rhombohedral W₃Mn [R3̄m, #166]; DFT (PBEsol); density of states within about 0.2 eV of the Fermi energy: 0.815 states/eV per atom; mean carrier speed at the Fermi energy: 4.487 10⁵ m/s; spin polarization near the Fermi level: 37.71 %; largest single-site spin moment (m_max): 1.448 μB
ScAlP2 [P3m1]; DFT (PBE); me*: 0.79 m₀
orthorhombic NbW [Cmmm, #65], in the VW lattice; DFT (PBE); frequency of the lowest Γ-point optical mode (negative values denote imaginary frequencies): 196.6 cm-1
BC2As [Pmm2], +2% biaxial strain in the (100) plane, other dimensions held; r2SCAN meta-GGA; computed E_gap: 0.00 eV
trigonal Si₃H [P3̄m1, #164]; rev-vdW-DF2; lattice parameter a: 3.853 Å; unit cell dimension c: 11.26 Å; crystallographic density Dx: 1.956 g/cc; mean nearest-neighbour (NN) spacing: 1.931 Å; shortest bond length from Si to its first coordination sphere: 1.504 Å; longest Si–neighbour distance in the first coordination sphere: 2.374 Å
hexagonal InB₅N₆ [P6̄m2, #187]; PBE+D3(BJ) (remark: doubtful); density of states within about 0.4 eV of the Fermi energy: 0.077 states/eV per atom
tetragonal CsCd₄As₃ [P4/mmm, #123]; revPBE; atomic volume: 29.1 Å3/atom [experimental value: volume 27.29 Å³/atom (200 K, diffraction)]
CoNi2Sn6 [P-3m1]; DFT (PBE); density of states within about 0.2 eV of the Fermi energy: 0.458 states/eV per atom